compound	symmetry	system	method	remark	result	observed
Au4Ba3Cu2	C2/m	(001)-oriented surface, slab thickness = 8.7 Å	DFT-PBEsol	-	E_surf 0.54 J/m2	-
CuWO4	P21/c	Nb substituting for W, 1 in 4	r2SCAN+D3(BJ)	not the ground state	net magnetic moment of the simulation cell (spin only) 4.994 Bohr magnetons; maximum atom-resolved spin moment 0.932 Bohr magnetons	-
Cd2Zn3S4Se	I-4m2	(100) surface, 7.9 Å film	MACE-MPA-0 (machine-learned potential)	-	E_surf 0.34 J/m2	-
LiMnO2	Fddd	-	PBEsol0	-	theoretical largest energy gap near the Fermi level 4.221 eV; theoretical E_LUMO − E_HOMO 4.221 eV; maximum atom-resolved spin moment 3.446 Bohr magnetons	LiMnO2 (Pmmn): ordered moment = 3.69 μB (for Mn, 11 K, neutron powder diffraction)
Al3BaFe	Pm-3m	Os_{Fe} center, 1 out of 7	DFT-PBEsol	-	density of states within about 0.4 eV of the Fermi energy 0.375 states/eV per atom	-
S3SeSnZr	Cm	-	HSE06+D3(BJ)	-	theoretical largest energy gap near the Fermi level 0.731 eV; theoretical E_LUMO − E_HOMO 0.731 eV	-
Fe5Ni3	R3m	Mo substituting for Fe (site 2 of 5), 5% Mo	DFT-PBEsol	-	density of states within about 0.4 eV of the Fermi energy 1.345 states/eV per atom; spin polarisation near the Fermi level -16.34 %; net magnetic moment of the simulation cell (spin only) 48.38 Bohr magnetons; maximum atom-resolved spin moment 2.413 Bohr magnetons	-
AgCl6CoCs2	P-3m1	-	hybrid DFT (HSE06)	doubtful	directional harmonic mean hole mass ⟨1/mh*⟩⁻¹ 3.510 m0	-
O3Ti2	Immm	-	DFT (LDA)	-	density of states within about 0.4 eV of the Fermi energy 0.508 states/eV per atom	-
Mo2CrPtN	P4/mmm	neutral Cr-on-Mo antisite, 30-atom cell	DFT (r2SCAN)	doubtful	density of states within about 0.4 eV of the Fermi energy 0.702 states/eV per atom; spin polarisation near the Fermi level -0.86 %; net magnetic moment of the simulation cell (spin only) 8.914 Bohr magnetons; maximum atom-resolved spin moment 2.514 Bohr magnetons	-
AgSr4	I4/m	(001)-oriented surface, slab thickness = 8.1 Å	r2SCAN+D3(BJ)-ATM+SOC	doubtful	density of states within about 0.2 eV of the Fermi energy 1.000 states/eV per atom	-
Al2TeSe4	I4/m	-	DFT (LDA)	-	c33 97.36 GPa; c44 21.83 GPa; VRH Poisson's ratio 0.172; longitudinal acoustic velocity (polycrystalline average) 3.559 km s⁻¹; speed of sound (shear waves, polycrystal) 2.241 km s⁻¹; Debye temperature derived from elastic moduli 254.3 K	-
I2S2Zr	P-1	neutral Va_{I} center (site 2 of 2), 30-atom host supercell	DFT (LDA)	-	theoretical largest energy gap near the Fermi level 0.925 eV; theoretical E_LUMO − E_HOMO 0.021 eV	-
MnNiSe3	R-3	-	hybrid DFT (HSE06)	doubtful	net spin moment 0.27 μ_B/atom	-
CaMgPt2Al2	P-3m1	(10-10) surface, 11.4 Å film	DFT (r2SCAN)	-	E_surf 1.69 J/m2	-
tetragonal perovskite HfO3Sr	-	Lu_{Sr} center, 1 out of 6	AM05	doubtful: it includes the strain energy of another functional's geometry	substitution energy 2.47 eV	-